Computed values

- Nb3WS6 in R3: DFT-HSE06 calculated VBM–CBM gap 0.0 eV
- Sc3AlGaN5 in Imm2: MN15 calculated VBM–CBM gap 3.4 eV
- orthorhombic uranium diantimonide in Pnma, No. 62: HSE12 calculated VBM–CBM gap 0.0 eV [expt.: USb2 (P4/nmm): band gap 0 eV (a metal, no gap)]
- trigonal PdCsO6Br in P312, No. 149, +2.25% biaxial strain in the (11-20) plane, other dimensions held: DFT-HSE06 calculated VBM–CBM gap 3.1 eV
- Sc6Ga2N in Fm-3m: DFT-HSE06 calculated VBM–CBM gap 0.0 eV
- monoclinic NbLaMg2O6 in C2/m, No. 12: DFT-HSE06 calculated VBM–CBM gap 4.5 eV
- tetragonal ordered Cs0.25Rb0.25K0.5CaBi in I4mm, No. 107, on the lattice of CsRbK2Ca4Sb4: DFT-HSE06 calculated VBM–CBM gap 1.5 eV
- rhombohedral CuAsSeTe in R-3m, No. 166: LDA (VWN) (remark: doubtful: the gap is so narrow that the bands may be crossed or inverted) calculated VBM–CBM gap 0.1 eV
- hexagonal GaLiLa in P63/mmc, No. 194: DFT-HSE06 calculated VBM–CBM gap 0.0 eV
- rhombohedral HgLiSeH in R-3m, No. 166: DFT-r2SCAN calculated VBM–CBM gap 1.4 eV
- HfZrW2Se2Te6 in Pm: sX-LDA calculated VBM–CBM gap 0.0 eV
- rhombohedral InLuO3 in R3c, No. 161, on the lattice of LuBiO3: TASK calculated VBM–CBM gap 2.8 eV
- trigonal ordered Ga0.875Al0.125Se0.625S0.375 in P3m1, No. 156, +2.25% biaxial strain in the (0001) plane: optB88-vdW calculated VBM–CBM gap 0.8 eV
- monoclinic AlBPSb in Pm, No. 6: SCAN calculated VBM–CBM gap 0.0 eV
- L21 GaCo2Fe, +1.6% biaxial strain in the (001) plane: PBEsol+DMFT calculated VBM–CBM gap 0.0 eV [expt.: unstrained GaCo2Fe (Fm-3m): band gap 0 eV (metallic, no gap)]
- tetragonal Cu4Pd in P42/m, No. 84: PBEsol+DMFT calculated VBM–CBM gap 0.0 eV
- tetragonal Ta3B2 in P4/mbm, No. 127, +1% uniaxial strain along [100]: DFT-r2SCAN calculated VBM–CBM gap 0.0 eV
- monoclinic TlLiO in C2/m, No. 12: M06-SX calculated VBM–CBM gap 1.1 eV
- V3MoC4 in P4/mmm, on the lattice of V3CrC4: HSEsol calculated VBM–CBM gap 0.0 eV
- orthorhombic Ta3C in Cmcm, No. 63: BLYP calculated VBM–CBM gap 0.0 eV
- hexagonal InFe in P6/mmm, No. 191, spins 120° order: DFT-PBEsol calculated VBM–CBM gap 0.0 eV
- tetragonal GaNi6Ti in P4/mmm, No. 123, +3.6% shear strain between [100] and [001]: HSE12s calculated VBM–CBM gap 0.0 eV
- rhombohedral AlCo6 in R-3, No. 148: DFT-PBEsol calculated VBM–CBM gap 0.0 eV
- monoclinic ordered Ge1.5Si0.5C in Cm, No. 8, at 2.5 GPa: GFN1-xTB (tight binding) calculated VBM–CBM gap 0.0 eV
- cubic RuCr2 in Fd-3m, No. 227, at 1.5 GPa: GAM calculated VBM–CBM gap 0.0 eV
- rhombohedral CdPb6STe6 in R3m, No. 160: DFT-HSE06 calculated VBM–CBM gap 1.0 eV
- rhombohedral ZnCuPtSr in R3m, No. 160: DFT (LDA) calculated VBM–CBM gap 0.0 eV
- monoclinic LiAu6Fe2 in C2/m, No. 12: DFT-r2SCAN calculated VBM–CBM gap 0.0 eV
- tetragonal carbon bisulfide in P42/mnm, No. 136: MGGAC calculated VBM–CBM gap 3.5 eV
- tetragonal MnAgSi in P4/nmm, No. 129: MS2 calculated VBM–CBM gap 0.0 eV
- triclinic C28H14Cl2N4 in P-1, No. 2, +1.5% biaxial strain in the (001) plane: HSE06+D3(BJ) (remark: doubtful: the k-mesh, or the interpolation on it, may be too coarse) calculated VBM–CBM gap 0.2 eV
- tetragonal AlNi4Ti5 in P4/mmm, No. 123: r2SCAN+rVV10 calculated VBM–CBM gap 0.0 eV